Simulation summary

1. AgYS2 (R-3m): DFT-PBEsol modulus of rigidity (Hill average) 17.93 GPa, Young's modulus E in the Hill approximation 49.94 GPa, C11 140.7 GPa, C12 63.56 GPa, C13 57.50 GPa
2. Ba₃SSe₂ (P-6m2): PET-OMat-S+D3(BJ) (machine-learned potential) modulus of rigidity (Hill average) 20.51 GPa, Young's modulus E in the Hill approximation 52.44 GPa, C11 60.23 GPa, C12 28.71 GPa, C13 25.04 GPa, C33 78.19 GPa
3. BiAg₅S₄Cl₂ (Amm2): MACE-MPA-0 (machine-learned potential) modulus of rigidity (Hill average) 6.21 GPa, Young's modulus E in the Hill approximation 17.55 GPa, Hill-averaged Poisson ratio 0.413, polycrystalline longitudinal elastic wave velocity vl 2.817 km/s, isotropic aggregate VS 1.087 km/s, Debye temperature from elastic wave velocities 125.6 K
4. Ta2CrC2 (R-3m): PET-OMat-S (machine-learned potential) modulus of rigidity (Hill average) 127.0 GPa, Young's modulus E in the Hill approximation 321.1 GPa, C11 408.9 GPa, C12 131.4 GPa, C13 142.1 GPa, C33 394.1 GPa
5. PbZrSr₂O₆ (P4/m): MACE-MPA-0 (machine-learned potential) modulus of rigidity (Hill average) 68.29 GPa, Young's modulus E in the Hill approximation 173.4 GPa, C11 188.5 GPa, C12 85.38 GPa, C13 81.47 GPa, C33 267.9 GPa
6. lithium tantalate (Cmcm): SevenNet-0 (machine-learned potential) modulus of rigidity (Hill average) 20.30 GPa, Young's modulus E in the Hill approximation 55.13 GPa, energy relative to the R3c phase 146.0 meV/atom [expt.: LiTaO3 (R3c): Young's modulus = 200 GPa (approximate value); LiTaO3 (trigonal, R3c): shear modulus = 92.02 GPa (298 K, Hill average of measured adiabatic single-crystal elastic constants)]
7. Co₅Pd₃Si₈ (Cm): MACE-MPA-0 (machine-learned potential) modulus of rigidity (Hill average) 69.96 GPa, Young's modulus E in the Hill approximation 184.7 GPa
8. BC8 silicon: MACE-MPA-0 (machine-learned potential) modulus of rigidity (Hill average) 49.98 GPa, Young's modulus E in the Hill approximation 120.0 GPa, energy with respect to the hexagonal diamond structure 142.5 meV/atom, Hill-averaged Poisson ratio 0.201, Vickers hardness HV from an empirical formula 7.547 GPa, polycrystalline longitudinal elastic wave velocity vl 7.259 km/s [expt.: Si (Fd-3m): shear modulus = 64 GPa (300 K), Young's modulus = 163 GPa (single crystal, listed for {111} crack plane), Poisson's ratio = 0.23 (substrate, approximate), Vickers hardness = 11.7 GPa (175 g load), longitudinal speed of sound = 9 km/s (anisotropic)]
9. Yb2SO (P4/mmm): DFT-PBE (remark: doubtful) modulus of rigidity (Hill average) 62.67 GPa, Young's modulus E in the Hill approximation 148.2 GPa, C11 159.2 GPa, C12 50.84 GPa, C13 22.98 GPa, C33 187.3 GPa
10. cubic magnesium stannide, on the lattice of Mg2Pb: AM05 modulus of rigidity (Hill average) 24.55 GPa, Young's modulus E in the Hill approximation 59.70 GPa, C11 63.20 GPa, C12 20.97 GPa, C44 27.14 GPa, Hill-averaged Poisson ratio 0.216 [expt.: unstrained Mg2Sn (Fm-3m): shear modulus = 34.2 GPa (single crystal, isotropic average of measured single-crystal elastic constants), C11 = 82.4 GPa (sound velocities), C12 = 20.8 GPa (300 K), C44 = 36.6 GPa (sound velocities)]
11. sulfur (P3₁21): DFT (LDA) (remark: doubtful: it relaxed to a cell whose proportions differ from the given one's by over 8%) modulus of rigidity (Hill average) 16.80 GPa, Young's modulus E in the Hill approximation 43.06 GPa, C11 34.21 GPa, C12 14.56 GPa, C13 35.14 GPa, C33 145.0 GPa [expt.: S (Fddd): Young's modulus = 19.5 GPa; S (amorphous, glassy): shear modulus = 2.1 GPa (273 K)]
12. SnPbSi6 (P-42m): DFT-PBEsol (remark: doubtful) modulus of rigidity (Hill average) 39.15 GPa, Young's modulus E in the Hill approximation 99.09 GPa, C11 108.1 GPa, C12 54.52 GPa, C13 48.70 GPa, C33 114.1 GPa
13. VWN₂ (Pmm2): SevenNet-l3i5 (machine-learned potential) modulus of rigidity (Hill average) 97.77 GPa, Young's modulus E in the Hill approximation 269.3 GPa, Hill-averaged Poisson ratio 0.377, polycrystalline longitudinal elastic wave velocity vl 6.636 km/s, isotropic aggregate VS 2.945 km/s, Debye temperature from elastic wave velocities 464.3 K
14. AlGa₂As₃ (P3m1): DFT-PBE modulus of rigidity (Hill average) 40.48 GPa, Young's modulus E in the Hill approximation 100.1 GPa, C11 124.4 GPa, C12 36.86 GPa, C13 28.92 GPa
15. Ba₄NaSb₃O (I4/mcm): MACE-MPA-0+D3(BJ) (machine-learned potential) modulus of rigidity (Hill average) 18.06 GPa, Young's modulus E in the Hill approximation 45.01 GPa, C11 50.72 GPa, C12 13.33 GPa, C13 21.20 GPa, C33 54.28 GPa
16. Hf2SnSiO8 (Immm): MACE-MPA-0 (machine-learned potential) modulus of rigidity (Hill average) 105.7 GPa, Young's modulus E in the Hill approximation 270.3 GPa, highest Γ-point phonon frequency of the simulation cell 797.9 cm-1, energy relative to the ordered Cmm2 structure 2.790 meV/atom, Hill-averaged Poisson ratio 0.278, polycrystalline longitudinal elastic wave velocity vl 6.699 km/s